Computed values

La2InGa3 in Fmmm
functional: r²SCAN
average volume per atom: 25 Å^3/atom

VNi4Ge in C2/m
functional: r²SCAN
average volume per atom: 11 Å^3/atom

BaMgGa2 in P2_1/m
functional: r²SCAN
average volume per atom: 29 Å^3/atom

RaZn2As2 in I4/mmm
functional: r²SCAN
average volume per atom: 24 Å^3/atom

Sc6CoAg2 in Amm2
functional: r²SCAN
average volume per atom: 21 Å^3/atom

Pd4Pt5Ge4 in I4/m
functional: r²SCAN
average volume per atom: 15 Å^3/atom

Rb3Y3SnSe8 in R-3m
functional: r2SCAN+rVV10
average volume per atom: 32 Å^3/atom

NiPd4In5 in P4/mmm
functional: r²SCAN
average volume per atom: 17 Å^3/atom

Tl2CuRhBr6 in Fm-3m
functional: r2SCAN+rVV10
average volume per atom: 26 Å^3/atom

SrAg4Sn in F-43m
functional: r²SCAN
average volume per atom: 21 Å^3/atom

MnCu5Sn2 in P4/mmm
functional: r²SCAN
average volume per atom: 14 Å^3/atom

NbPdCu2 in Pmmn
functional: r²SCAN
average volume per atom: 14 Å^3/atom

Cs2YNpS4 in P2/m
functional: r2SCAN+rVV10
average volume per atom: 30 Å^3/atom

BaPb3O4 in P-62c
functional: r²SCAN
average volume per atom: 21 Å^3/atom

RaEuFe2O5 in I4/mmm
functional: r2SCAN+U
average volume per atom: 13 Å^3/atom

ScCrV2O6 in P1
functional: r2SCAN+U
average volume per atom: 10 Å^3/atom

ScInSnBr6 in P312
functional: r2SCAN+rVV10
average volume per atom: 34 Å^3/atom

LaNiGaN in P4/nmm
functional: r²SCAN
average volume per atom: 16 Å^3/atom

Sc3Cu8In in P3m1
functional: r²SCAN
average volume per atom: 15 Å^3/atom

Rb4AuH3 in Pmmm
functional: r2SCAN+rVV10
average volume per atom: 31 Å^3/atom

Sr3EuIrO6 in R-3c
functional: r²SCAN
average volume per atom: 15 Å^3/atom

Rh3Pt7 in C2/m
functional: r²SCAN
average volume per atom: 15 Å^3/atom

C10H10Cl4MnN2 in C2/c
functional: r2SCAN+rVV10
average volume per atom: 11 Å^3/atom
observed: volume 11.41 Å³/atom (173 K, diffraction)

cubic Laves phase SrPd2 in Fd-3m
functional: r²SCAN
average volume per atom: 20 Å^3/atom
observed: volume 19.77 Å³/atom (diffraction)